Q: What does HSE06 hybrid DFT give for Ir<sub>8</sub>Mn in No. 139?
A: The N(E) within ~0.2 eV of E<sub>F</sub> is 0.546 states/eV per atom, the spin polarization ratio near the Fermi energy is -4.49 % and the largest atomic spin magnetic moment is 3.958 Bohr magnetons.

In experiments on Fe3Ge (Pm-3m), the ordered moment is 2.2 μB (for Fe, magnetization and Mossbauer spectroscopy).
Q: What does BLYP give for L12 Fe<sub>3</sub>Ge?
A: The N(E) within ~0.2 eV of E<sub>F</sub> is 0.848 states/eV per atom, the mean Fermi speed is 2.491 10⁵ m/s, the spin polarization ratio near the Fermi energy is -43.19 % and the largest atomic spin magnetic moment is 2.204 Bohr magnetons.

Task: estimate the SCAN+rVV10 result for AgPtTi in No. 107.
Answer: N(E) within ~0.2 eV of E<sub>F</sub> 0.422 states/eV per atom and mean Fermi speed 4.086 10⁵ m/s

Q: What does HSE06 hybrid DFT give for NbSr<sub>2</sub>O<sub>4</sub> in No. 139 (uniaxial strain ∥ [110]: +2%, transverse dimensions constant)?
A: The N(E) within ~0.2 eV of E<sub>F</sub> is 0.284 states/eV per atom, the energy relative to the unstrained structure is 3.586 meV/atom and the tension-positive uniaxial stress is 3.854 GPa.

Q: What does HSE06 hybrid DFT give for RhV<sub>5</sub>Si<sub>2</sub> in No. 115?
A: The N(E) within ~0.2 eV of E<sub>F</sub> is 0.502 states/eV per atom.

Task: estimate the r2SCAN meta-GGA result for CuNiYSi<sub>2</sub> in No. 119.
Answer: N(E) within ~0.2 eV of E<sub>F</sub> 0.366 states/eV per atom, direction-averaged Drude plasma frequency 5.510 eV, basal-plane Drude plasma energy ħω_p 4.968 eV, ω<sub>p</sub> ∥ c 6.458 eV, directionally averaged resistivity–mean free path product 11.57 10⁻¹⁶ Ω m² and ρ<sub>0λ</sub> within the basal plane 14.21 10⁻¹⁶ Ω m²

Q: What does HSE06 hybrid DFT give for Pd<sub>3</sub>S in No. 63?
A: The N(E) within ~0.2 eV of E<sub>F</sub> is 0.190 states/eV per atom.

Task: estimate the SCAN+rVV10 result for CaFe2Si2 in I4/mmm.
Answer: N(E) within ~0.2 eV of E<sub>F</sub> 0.407 states/eV per atom, spin polarization ratio near the Fermi energy 48.78 % and largest atomic spin magnetic moment 2.156 Bohr magnetons

Q: What does r2SCAN meta-GGA give for Mo<sub>2</sub>TiNb in No. 44 (constrained to the NbWMo<sub>2</sub> lattice)?
A: The N(E) within ~0.2 eV of E<sub>F</sub> is 0.867 states/eV per atom, the mean Fermi speed is 4.191 10⁵ m/s, the direction-averaged Drude plasma frequency is 5.756 eV and the directionally averaged resistivity–mean free path product is 8.177 10⁻¹⁶ Ω m².

Q: What does HSE06 hybrid DFT give for HfP2 in P6/mmm?
A: The N(E) within ~0.2 eV of E<sub>F</sub> is 0.509 states/eV per atom and the mean Fermi speed is 8.898 10⁵ m/s.

Q: What does vdW-DF2 give for Fe<sub>2</sub>MgSiP in No. 107?
A: The N(E) within ~0.2 eV of E<sub>F</sub> is 0.815 states/eV per atom.

Q: What does HSEsol give for Ga<sub>2</sub>Co<sub>3</sub>B<sub>2</sub> in No. 65 (constrained to the Co<sub>3</sub>Al<sub>2</sub>B<sub>2</sub> lattice)?
A: The N(E) within ~0.2 eV of E<sub>F</sub> is 0.349 states/eV per atom.

Q: What does mTASK give for Cu5In in C2/m?
A: The N(E) within ~0.2 eV of E<sub>F</sub> is 0.272 states/eV per atom.

Task: estimate the HSEsol+SOC result for MoTa<sub>3</sub>N<sub>2</sub> in No. 156.
Answer: N(E) within ~0.2 eV of E<sub>F</sub> 0.404 states/eV per atom

Q: What does DFT-LDA give for PbSn<sub>2</sub>Si in No. 156 (at 4.5 GPa)?
A: The N(E) within ~0.2 eV of E<sub>F</sub> is 0.172 states/eV per atom.

Q: What does HSE06 hybrid DFT give for CmPd2 in Fd-3m (remark: not the ground state)?
A: The N(E) within ~0.2 eV of E<sub>F</sub> is 0.303 states/eV per atom, the spin polarization ratio near the Fermi energy is 21.79 % and the largest atomic spin magnetic moment is 6.982 Bohr magnetons.

Task: estimate the SCAN result for Fe<sub>2</sub>Pt in No. 225.
Answer: N(E) within ~0.2 eV of E<sub>F</sub> 0.985 states/eV per atom, mean Fermi speed 3.038 10⁵ m/s, spin polarization ratio near the Fermi energy -75.70 % and largest atomic spin magnetic moment 3.279 Bohr magnetons

Experimentally, Co4N (Pm-3m) has an ordered moment of 1.75 μB (film, for Co, 17 K, polarised neutron reflectivity at 0.5 T).
Task: estimate the GGA-PBEsol result for γ′-tetracobalt nitride (uniaxial strain ε = -2% along [111]).
Answer: N(E) within ~0.2 eV of E<sub>F</sub> 1.318 states/eV per atom, spin polarization ratio near the Fermi energy -78.02 %, largest atomic spin magnetic moment 1.925 Bohr magnetons, energy relative to the unstrained structure 3.036 meV/atom and tension-positive uniaxial stress -4.997 GPa

Task: estimate the HISS result for AuCd-type PtMo (+2.4% shear, axes [010] and [001]).
Answer: N(E) within ~0.2 eV of E<sub>F</sub> 0.331 states/eV per atom, mean Fermi speed 6.865 10⁵ m/s, energy relative to the unstrained structure 4.042 meV/atom and shear stress component 3.646 GPa

Task: estimate the DFT-LDA result for Al<sub>2</sub>Pd<sub>2</sub>MgBa in No. 164.
Answer: N(E) within ~0.2 eV of E<sub>F</sub> 0.572 states/eV per atom

Q: What does GGA-PBEsol give for Sn<sub>5</sub>Mg in No. 189?
A: The N(E) within ~0.2 eV of E<sub>F</sub> is 0.494 states/eV per atom.

Q: What does r2SCAN-L give for ZnNiPdCa<sub>2</sub> in No. 44 (at 10 GPa)?
A: The N(E) within ~0.2 eV of E<sub>F</sub> is 0.449 states/eV per atom.

Q: What does r2SCAN meta-GGA give for AgZrHf<sub>2</sub>N in No. 123?
A: The N(E) within ~0.2 eV of E<sub>F</sub> is 0.436 states/eV per atom, the direction-averaged Drude plasma frequency is 4.031 eV, the basal-plane Drude plasma energy ħω_p is 3.937 eV, the ω<sub>p</sub> ∥ c is 4.213 eV, the directionally averaged resistivity–mean free path product is 15.53 10⁻¹⁶ Ω m² and the ρ<sub>0λ</sub> within the basal plane is 15.99 10⁻¹⁶ Ω m².

Task: estimate the DFT-LDA result for In<sub>2</sub>Ir<sub>2</sub>B in No. 71.
Answer: N(E) within ~0.2 eV of E<sub>F</sub> 0.314 states/eV per atom

Q: What does MS2 give for In<sub>2</sub>RhPd in No. 123?
A: The N(E) within ~0.2 eV of E<sub>F</sub> is 0.488 states/eV per atom and the mean Fermi speed is 5.329 10⁵ m/s.

Q: What does GGA-PBEsol give for AuRh<sub>2</sub>Ge in No. 123 (constrained to the Rh<sub>2</sub>CuGe lattice)?
A: The N(E) within ~0.2 eV of E<sub>F</sub> is 0.497 states/eV per atom and the mean Fermi speed is 4.113 10⁵ m/s.

Q: What does GGA-PBEsol give for Ga<sub>2</sub>Pd<sub>2</sub>Lu in No. 139?
A: The N(E) within ~0.2 eV of E<sub>F</sub> is 0.572 states/eV per atom, the direction-averaged Drude plasma frequency is 4.739 eV, the basal-plane Drude plasma energy ħω_p is 4.328 eV, the ω<sub>p</sub> ∥ c is 5.468 eV, the directionally averaged resistivity–mean free path product is 12.87 10⁻¹⁶ Ω m² and the ρ<sub>0λ</sub> within the basal plane is 13.27 10⁻¹⁶ Ω m².

Q: What does r2SCAN meta-GGA give for Au<sub>3</sub>Mo in No. 59?
A: The N(E) within ~0.2 eV of E<sub>F</sub> is 0.741 states/eV per atom, the spin polarization ratio near the Fermi energy is 40.27 % and the largest atomic spin magnetic moment is 2.292 Bohr magnetons.

Task: estimate the r2SCAN meta-GGA result for CrRu2Ga in Fm-3m (remark: doubtful).
Answer: N(E) within ~0.2 eV of E<sub>F</sub> 1.083 states/eV per atom, spin polarization ratio near the Fermi energy 77.29 % and largest atomic spin magnetic moment 1.951 Bohr magnetons

Q: What does WC give for GaIn in No. 123?
A: The N(E) within ~0.2 eV of E<sub>F</sub> is 0.411 states/eV per atom.

Q: What does GGA-PBEsol give for Ru<sub>3</sub>Cr<sub>5</sub> in No. 123?
A: The N(E) within ~0.2 eV of E<sub>F</sub> is 1.358 states/eV per atom.

Q: What does HSE06 hybrid DFT give for Ag<sub>2</sub>Au<sub>3</sub> in No. 12 (at 2 GPa)?
A: The N(E) within ~0.2 eV of E<sub>F</sub> is 0.214 states/eV per atom.